DFT results

PdNi2 (P-3m1, No. 164)
functional: PBEsol
bulk modulus B_0: 212 GPa

CuCdS2 (P-4m2, No. 115)
functional: PET-OMat-S (machine-learned potential)
bulk modulus B_0: 65 GPa

pyrite-type CdSe2
functional: WC
bulk modulus B_0: 61 GPa

PtAu (Pm-3m)
functional: r2SCAN
bulk modulus B_0: 201 GPa

CsCl-type LuHg
functional: MACE-MPA-0 (machine-learned potential)
bulk modulus B_0: 71 GPa

Sc3LaB (Pm-3m, No. 221)
functional: WC
bulk modulus B_0: 66 GPa

TaWMoP3 (Cm, No. 8)
functional: PET-MAD-S 1.6 (machine-learned potential)
bulk modulus B_0: 202 GPa

HgO (R3m, No. 160)
functional: PBE
bulk modulus B_0: 80 GPa
experimental value: HgO (Pnma): bulk modulus = 44 GPa (powder, high-pressure X-ray diffraction)

PtNiRuSi6 (Imm2, No. 44)
functional: PET-OMat-S (machine-learned potential)
bulk modulus B_0: 152 GPa

In2ScAlN4 (P3m1), on the lattice of In2GaAlN4
functional: PBE
bulk modulus B_0: 173 GPa

ZrSi (Fm-3m), on the lattice of ZrAs
functional: PW91
bulk modulus B_0: 98 GPa

Ag3InGa2C3 (P-62m)
functional: PET-MAD-S 1.6 (machine-learned potential)
bulk modulus B_0: 107 GPa

Au3Ga (Pm-3m, No. 221)
functional: LDA
bulk modulus B_0: 163 GPa

MgCdHgS3 (P3m1, No. 156)
functional: PBEsol
bulk modulus B_0: 59 GPa

NiRu2Zn (P4/mmm, No. 123)
functional: PBEsol
bulk modulus B_0: 243 GPa

W2Nb2C3 (I4/mmm, No. 139)
functional: PET-OMat-S (machine-learned potential)
bulk modulus B_0: 286 GPa

Mn3Ga (Pm-3n, No. 223)
functional: SevenNet-l3i5 (machine-learned potential)
remark: not the ground state
bulk modulus B_0: 221 GPa

cubic SiAs2
functional: PET-OMAD-S (machine-learned potential)
bulk modulus B_0: 86 GPa

Li2PtGa (F-43m, No. 216)
functional: PBE
bulk modulus B_0: 83 GPa

HfTaAlC (P-3m1, No. 164), ordered P-3m1 structure with 17% unlike-atom pairs
functional: PET-OMAD-S (machine-learned potential)
bulk modulus B_0: 153 GPa

ZnGeN2 (R3m, No. 160)
functional: SevenNet-l3i5 (machine-learned potential)
bulk modulus B_0: 157 GPa

TaRuIrCo (Pmmm)
functional: MACE-MPA-0 (machine-learned potential)
bulk modulus B_0: 298 GPa

WSSe (P-3m1, No. 164)
functional: LDA
bulk modulus B_0: 68 GPa

beta-InSe (P63/mmc)
functional: optB88-vdW
bulk modulus B_0: 26 GPa
experimental value: InSe (γ, R3m): bulk modulus = 24 GPa (single crystal, single-crystal XRD)